First-principles data

formula, space group, case, functional, remark, result, experiment
tetragonal Mg3Sc2Ru, P4/mmm, -, optB88-vdW, doubtful: it includes the strain energy of another functional's geometry, formation energy -0.3 eV/atom, -
rhombohedral Sn2Pb3Se2Te3, R3m, -, DFT-HSE06, -, calculated smallest direct gap 0.600 eV, -
2H-vanadium diselenide, -, -, DFT-PBEsol, -, calculated band gap 0.0 eV, -
cubic NiAlGe, F-43m, 4 GPa, DFT (LDA), without LO-TO splitting, highest zone-center phonon frequency 307 cm-1, -
tetragonal Hg4ZnS5, I-4m2, under uniaxial strain of -0.5% in the [100] direction, DFT-r2SCAN, -, volume 25 Å³/atom, -
orthorhombic InGaO3, Cmc21, under uniaxial strain of -1.5% in the [100] direction, r2SCAN+D3(BJ), -, volume 12 Å³/atom, unstrained InGaO3 (P63/mmc): volume 11.42 Å³/atom (diffraction)
SrRuTeO6, P312, -2.4% uniaxial strain along [0001], BEEF-vdW, -, volume 15 Å³/atom, -
Sr4Zn2SbAsBi2, Cm, -, DFT-r2SCAN, -, calculated band gap 0.4 eV, -
rhombohedral NbZrCN, R3m, -, PET-OMat-S (machine-learned potential), -, lowest optical phonon at the zone centre (negative if imaginary) 144.5 cm⁻¹, -
trigonal Pd3PtS8, P-3m1, -, r2SCAN+rVV10, doubtful: it includes the strain energy of another functional's geometry, energy of mixing from PdS2 and PtS2 in the P-3m1 structure 1.724 meV/atom, -
SrNiSi, P4/nmm, -1% biaxial strain in the (001) plane, CHGNet 0.3.0 (machine-learned potential), doubtful: it relaxed to a cell whose proportions differ from the given one's by over 8%, volume 23 Å³/atom, -
hexagonal Fe3Sn, -, sheared by +1.8% between the [11-20] and [0001] axes, DFT (LDA), -, net magnetic moment 1.8 μB/atom, "Fe3Sn (P63/mmc): net moment 1.7 μB/atom (at 2 K, by SQUID magnetometry, on a single crystal)"